Computed values

Task: estimate the HSE06 result for the (100) facet of orthorhombic Pt$_{2}$PdB in Cmcm (8.4 Å thick layer).
Answer: work function Φ 5.2 eV

Q: What does r²SCAN give for a cadmium substitutional on tungsten in inverse trirutile WV$_{2}$O$_{6}$ (1-in-4 replacement)?
A: The density of states within about 0.4 eV of the Fermi energy is 0.336 states/eV per atom, the spin polarization near the Fermi level is 96.74 %, the total spin magnetic moment of the cell is 12 μB and the largest single-site spin moment (m$_{max}$) is 1.614 μB.

Task: estimate the r²SCAN result for a neutral Hg vacancy (site 2 of 2) in CdHg3Te4 in P-4m2 (32-atom cell, from the pure elements).
Answer: energy of formation 1.6 eV

Task: estimate the PBEsol result for the (11-20) facet of rhombohedral Pt$_{2}$NiSi$_{4}$ in R-3m (9.4 Å thick layer).
Answer: work function Φ 5.0 eV

Q: What does HSE06 give for a copper substitutional on palladium (4-fold site) in orthorhombic MgLa$_{2}$Pd$_{3}$As$_{4}$ in C222 (1-in-9 replacement)?
A: The density of states within about 0.4 eV of the Fermi energy is 0.186 states/eV per atom.

Task: estimate the DD-RSH-CAM result for a lead substitutional on aluminum in delafossite CuAlO$_{2}$ in R-3m (1-in-13 replacement).
Answer: calculated energy separation between the highest filled and lowest empty states 1.892 eV, total spin magnetic moment of the cell 1 μB and largest single-site spin moment (m$_{max}$) 0.214 μB

Task: estimate the BEEF-vdW result for Ir substituting for Cu in Cu3N in Pm-3m (1 in 24).
Answer: substitutional energy 1.7 eV

Q: What does PBEsol give for CaGa2Sn in P4/mmm?
A: The mean atomic volume is 22 Å3/atom.

Q: What does PET-OMat-S (machine-learned potential) give for Pd10ZnCuBi2 in I4/mmm?
A: The mean atomic volume is 17 Å3/atom.

Measurements on CdGa2O4 (Fd-3m) find a band gap of 3.5 eV (powder, diffuse reflectance).
Task: estimate the GW (G0W0@r2SCAN) result for CdGa2O4 in Ama2.
Answer: calculated largest E$_{g}$ near the Fermi energy 2.294 eV and calculated energy separation between the highest filled and lowest empty states 2.294 eV

Task: estimate the HSE06 result for the (11-20) facet of trigonal TiNbCAs in P-3m1 (4.9 Å thick layer).
Answer: work function Φ 4.1 eV

Q: What does HSE06 give for the (010) facet of monoclinic GaAlBAs$_{3}$ in Cm (7.5 Å thick layer)?
A: The E$_{surf}$ is 0.7 J m⁻².

Q: What does optB86b-vdW give for a lead substitutional on indium (site 1 of 2) in monoclinic BaIn$_{2}$O$_{4}$ in P2$_{1}$/m (1-in-8 replacement) (remark: doubtful: it includes the strain energy of another functional's geometry)?
A: The substitutional energy is 1.9 eV.

Q: What does PBEsol give for Gd substituting for Mo in beta-MoSi2 in P6222 (1 in 9)?
A: The substitutional energy is 2.2 eV.

Task: estimate the PBEsol+D3(BJ) result for a slab model of the (110) surface of MgAuIn (approximately 9 Å thick).
Answer: density of states within about 0.2 eV of the Fermi energy 0.390 states/eV per atom

Task: estimate the WC result for the neutral platinum vacancy (11-fold site) in hexagonal Pt$_{2}$Zn$_{3}$Sn$_{2}$ in P6$_{3}$/mmc (relative to the pure elements, supercell of 42 atoms) (remark: doubtful: it includes the strain energy of another functional's geometry).
Answer: energy of formation 2.3 eV